Simulation summary

At the revPBE level, MgCdZnO3 [P3m1] (remark: without LO-TO splitting) shows a maximum zone-center phonon frequency (no LO-TO splitting) of 566 1/cm.

At the SevenNet-l3i5 (machine-learned potential) level, Ti2YAl3O9 [Cmmm] (remark: without LO-TO splitting) shows a maximum zone-center phonon frequency (no LO-TO splitting) of 864 1/cm.

At the MACE-MPA-0 (machine-learned potential) level, Sb3Al3P5As [Pmm2] (remark: without LO-TO splitting) shows a maximum zone-center phonon frequency (no LO-TO splitting) of 370 1/cm.

At the PET-MAD-S 1.6 (machine-learned potential) level, W3MoO12 [P4/mmm] (remark: without LO-TO splitting) shows a maximum zone-center phonon frequency (no LO-TO splitting) of 965 1/cm.

At the DFT-PBEsol level, Ga4P3Sb [R3m] (on the lattice of In4P3Sb) (remark: without LO-TO splitting) shows a maximum zone-center phonon frequency (no LO-TO splitting) of 275 1/cm.

At the GFN1-xTB (tight binding) level, In4PAs3 [Pmm2] (remark: without LO-TO splitting) shows a maximum zone-center phonon frequency (no LO-TO splitting) of 327 1/cm.

According to PBE+D3(BJ), Al4Se3S [P3m1] (uniaxially strained by -1% along [11-20]) (remark: without LO-TO splitting) has a maximum zone-center phonon frequency (no LO-TO splitting) of 473 1/cm.

According to DFT (r2SCAN), B2 AgLa (remark: without LO-TO splitting) has a maximum zone-center phonon frequency (no LO-TO splitting) of 97 1/cm.

At the r²SCAN+D4 level, Li3Ag [Fm-3m] (remark: doubtful; without LO-TO splitting) shows a maximum zone-center phonon frequency (no LO-TO splitting) of 308 1/cm.

According to PET-OMat-S (machine-learned potential), a 2D form of SnCdSSe (under an in-plane biaxial strain of +0.8%) (remark: without LO-TO splitting) has a maximum zone-center phonon frequency (no LO-TO splitting) of 265 1/cm.

Measurements on unstrained MgSiN2 (wurtzite-derived orthorhombic, Pna21) find a highest zone-centre phonon of 1026 cm⁻¹ (powder, Raman). According to DFT-PBEsol, orthorhombic MgSiN2 (ε_biax = -1.2% in the (010) plane) (remark: without LO-TO splitting) has a maximum zone-center phonon frequency (no LO-TO splitting) of 959 1/cm.

At the DFT (LDA) level, GeBi2S4 [R-3m] (remark: doubtful: it relaxed to a cell whose proportions differ from the given one's by over 8%; without LO-TO splitting) shows a maximum zone-center phonon frequency (no LO-TO splitting) of 297 1/cm.

Experiment gives Te (P3121) a highest zone-centre phonon of 141 cm⁻¹ (Raman at room temperature). According to r²SCAN+D3(BJ), trigonal Te (remark: without LO-TO splitting) has a maximum zone-center phonon frequency (no LO-TO splitting) of 137 1/cm.

At the WC level, GaBNP [P3m1] (at a pressure of 15 GPa) (remark: without LO-TO splitting) shows a maximum zone-center phonon frequency (no LO-TO splitting) of 983 1/cm.

At the CHGNet 0.3.0 (machine-learned potential) level, WMo [Cmmm] (ε_biax = +0.8% in the (100) plane) (remark: without LO-TO splitting) shows a maximum zone-center phonon frequency (no LO-TO splitting) of 147 1/cm.

According to EAM (force field), Pd3Al [Pm-3m] (using the Ni3Al cell parameters) (remark: without LO-TO splitting) has a maximum zone-center phonon frequency (no LO-TO splitting) of 386 1/cm.

In experiments on Si0.5Ge0.5 (diamond-type random alloy, Fd-3m), the highest zone-centre phonon is 490 cm⁻¹ (film, 300 K, Raman scattering). At the DFT-PBEsol level, SiGe [R3m] (-0.5% biaxial strain in the (0001) plane) (remark: without LO-TO splitting) shows a maximum zone-center phonon frequency (no LO-TO splitting) of 467 1/cm.

At the DFT-PBEsol level, Ba2OS [R-3m] (remark: without LO-TO splitting) shows a maximum zone-center phonon frequency (no LO-TO splitting) of 290 1/cm.

At the PET-OMat-S (machine-learned potential) level, Cu2S [P43212] (+1% uniaxial strain along [110]) (remark: without LO-TO splitting) shows a maximum zone-center phonon frequency (no LO-TO splitting) of 310 1/cm.

As measured, unstrained WS2 (P63/mmc) has a highest zone-centre phonon of 438.3 cm⁻¹ (powder, 300 K, infrared reflectance). According to PBE+D3(BJ), WS2 [P6_3/mmc] (uniaxially strained by -1% along [11-20]) (remark: without LO-TO splitting) has a maximum zone-center phonon frequency (no LO-TO splitting) of 440 1/cm.

At the DFT-PBE level, SrAl4 [I4/mmm] (uniaxially strained by -3% along [001]) (remark: without LO-TO splitting) shows a maximum zone-center phonon frequency (no LO-TO splitting) of 381 1/cm.

In experiments on unstrained C (diamond, Fd-3m), the highest zone-centre phonon is 1331 cm⁻¹ (Raman). According to DFT-PBEsol, 4H-C (uniaxially strained by -0.8% along [0001]) (remark: without LO-TO splitting) has a maximum zone-center phonon frequency (no LO-TO splitting) of 1336 1/cm.

According to PBE+D3(BJ), B2NP [Cmm2] (remark: without LO-TO splitting) has a maximum zone-center phonon frequency (no LO-TO splitting) of 1241 1/cm.

According to SevenNet-0 (machine-learned potential), CdGaAlSe4 [I-4] (remark: without LO-TO splitting) has a maximum zone-center phonon frequency (no LO-TO splitting) of 336 1/cm.

According to PET-MAD-S 1.6 (machine-learned potential), CsLiMoS4 [F-43m] (remark: without LO-TO splitting) has a maximum zone-center phonon frequency (no LO-TO splitting) of 505 1/cm.

According to DFT-PBEsol, GeC [P3m1] (-3% biaxial strain in the (0001) plane) (remark: without LO-TO splitting) has a maximum zone-center phonon frequency (no LO-TO splitting) of 802 1/cm.

At the DFT (r2SCAN) level, Cd2Zn2S3Se [P3m1] (using the Mg2Zn2S3Se cell parameters) (remark: without LO-TO splitting) shows a maximum zone-center phonon frequency (no LO-TO splitting) of 355 1/cm.

According to MACE-MPA-0 (machine-learned potential), SnSi3O8 [P3m1] (remark: without LO-TO splitting) has a maximum zone-center phonon frequency (no LO-TO splitting) of 1193 1/cm.

According to DFT (r2SCAN), a sheet of CdI2 (remark: without LO-TO splitting) has a maximum zone-center phonon frequency (no LO-TO splitting) of 147 1/cm.

According to SevenNet-l3i5 (machine-learned potential), PbSn2Se3 [P-3m1] (uniaxially strained by -1.5% along [0001]) (remark: without LO-TO splitting) has a maximum zone-center phonon frequency (no LO-TO splitting) of 153 1/cm.

According to MACE-MPA-0 (machine-learned potential), NbSn3S8 [R-3m] (remark: without LO-TO splitting) has a maximum zone-center phonon frequency (no LO-TO splitting) of 316 1/cm.

According to DFT-PBEsol, rutile-type PdF2 [P42/mnm] (remark: without LO-TO splitting) has a maximum zone-center phonon frequency (no LO-TO splitting) of 391 1/cm.